According to MACE-MPA-0 (machine-learned potential), H-type lanthanum disilicate (P-1) (uniaxial strain ε = +1.6% along [010]) has an atomic volume of 13.8 Å³ per atom. As measured, unstrained La2Si2O7 (P-1) has a volume of 13.17 Å³/atom (diffraction). At the BEEF-vdW level, Ir3Co2 (Cmmm) shows an atomic volume of 13.3 Å³ per atom. According to GGA-PBEsol, CsTl2TaSe4 (I-42m) has an atomic volume of 32.8 Å³ per atom. At the r²SCAN level, Cd6S2Se3Te (Pm) shows an atomic volume of 28.7 Å³ per atom.